Compound	Symmetry	System	Theory	Remark	Result	observed
AlCNb2 MAX phase	-	point defect Pb_Al, substitution level 1/8	WC	-	density of states N(E) averaged over approximately EF ± 0.4 eV 0.382 states/eV per atom	-
ZrPd4Al3	R-3m	(10-10) surface, 3.8 Å film	GGA-PBEsol	-	theoretical bandgap energy 0.00 eV	-
As4Ga5InP2	Cm	-	r²SCAN	-	cell length a 14.89 Å; unit-cell parameter b 3.991 Å; lattice constant c 9.561 Å	-
As2LaU	P4/mmm	(110) surface, 8.8 Å thick	HSE	-	workfunction 3.60 eV	-
Mo3NbTaW	P2_1/m	(100) surface, 13.5 Å thick	GGA-PBEsol	-	E_surf 3.09 J/m^2	-
CuHfP2	P4/nmm	-	GGA-PBEsol	-	density of states N(E) averaged over approximately EF ± 0.2 eV 0.305 states/eV per atom; polycrystalline shear modulus in the Voigt-Reuss-Hill approximation 73.87 GPa; VRH Young's modulus 191.1 GPa; elastic constant C11 249.8 GPa; elastic constant C12 111.8 GPa; elastic constant C13 108.4 GPa	-
CsNa2SbSe4	I-42m	neutral Sb-on-Na antisite, 32-atom cell, from the pure elements	r²SCAN	-	energy of formation 3.43 eV	-
Hg3S2Se	P3m1	(11-20) surface, 4.2 Å thick	GGA-PBEsol	-	electron affinity 4.27 eV	-
Ni3Rb2S4	Fmmm	(110) surface, 7.5 Å thick	r²SCAN	-	maximum atom-resolved spin moment 0.680 μ_B	-
AlHfO6Sr2	Fm-3m	point defect Ca_Sr, substitution level 1/8	HSE	-	ΔE_sub 0.35 eV	-
Y4SiSb2	I-42d	As substituting for Sb, 1 in 8	PET-OMat-S (machine-learned potential)	-	ΔE_sub -0.53 eV	-
Cd3S3SeZn	Amm2	point defect In_Cd (next to 2 S and 2 Se), substitution level 1/12	r²SCAN	-	cell length a 4.100 Å; unit-cell parameter b 8.296 Å; lattice constant c 11.69 Å; average distance from the dopant site to its 4 nearest neighbors 2.563 Å; change in cell volume per atom 0.909 %	-
As4Ga2In3Sb	Cm	(010) surface, 8.5 Å thick	LDA	-	theoretical minimum direct energy gap 0.973 eV	-
As2Cs2Ge	Ibam	point defect Se_As, substitution level 1/12	r²SCAN+rVV10	-	M_tot per cell 1 μ_B; maximum atom-resolved spin moment 0.180 μ_B	-
ordered Cd0.5Hg0.5Te	Pm	point defect V_Cd^{0} (site 1 of 3), supercell size: 24 atoms, reference: pure elements	MS0	doubtful: it includes the strain energy of another functional's geometry	energy of formation 2.50 eV	-
NbO4V	Cmm2	(100) surface, 13.1 Å thick	GGA-PBEsol	-	average nearest-neighbour interatomic distance 1.897 Å; slab thickness d between the centres of the outermost atoms 12.50 Å; separation of the closest pair of atoms 1.772 Å	-
L12 Fe3Pt	Pm-3m	point defect Li_Fe, substitution level 1/24	r²SCAN	doubtful: the cells may differ in a second way, such as a distortion that only some of them made, so their differences needn't come from the stated change	ΔE_sub -0.26 eV	-
ordered Sn0.5Ge0.4375Si0.0625	P3m1	point defect V_Sn^{0} (site 4 of 8), supercell size: 48 atoms, reference: pure elements	HSE	doubtful: it includes the strain energy of another functional's geometry	energy of formation 1.28 eV	-
CsKSc2Te4	C2/m	-	PET-OMat-S (machine-learned potential)	-	E_form -1.24 eV/atom	-
IrLi2Si3	P6_3/mmc	(10-10) surface, 12.9 Å thick	BLYP	-	workfunction 3.39 eV	-
HgSSe4Zn4	F222	-	LDA	-	volume 22.0 Å³/atom	-
A15 Cr3Ge	-	point defect Pb_Cr, substitution level 1/24	AM05	-	ΔE_sub 5.23 eV	-
C5Hf2Nb2Ti	R3m	point defect V_Hf^{0} (site 1 of 2), supercell size: 40 atoms, reference: pure elements	rev-vdW-DF2	doubtful: it includes the strain energy of another functional's geometry	energy of formation 7.98 eV	-
ordered Cd0.6Zn0.4Te	Cm	(010) surface, 8.9 Å thick	HISS	-	theoretical bandgap energy 2.66 eV	Cd0.6Zn0.4Te (alloy, F-43m): band gap = 1.84 eV (film, 4.5 K, exciton photoluminescence plus binding energy)